| Crystal | Symmetry | Case | Theory | Volume [Å³/atom] | experimental value |
|---|---|---|---|---|---|
| S1 Se1 Zr1 | P3m1, no. 156 | - | r²SCAN+rVV10 | 24.3 | - |
| Fe1 Ge2 Ni1 O6 | C2/c, no. 15 | - | PBE+U | 11.5 | - |
| AuZn3 | P-6m2 | - | AM05 | 14.9 | AuZn3 (Pm-3n): volume = 15.43 Å³/atom (diffraction) |
| GeTi3O8 | R3m | +1.2% biaxial strain in the (0001) plane | LDA | 22.9 | - |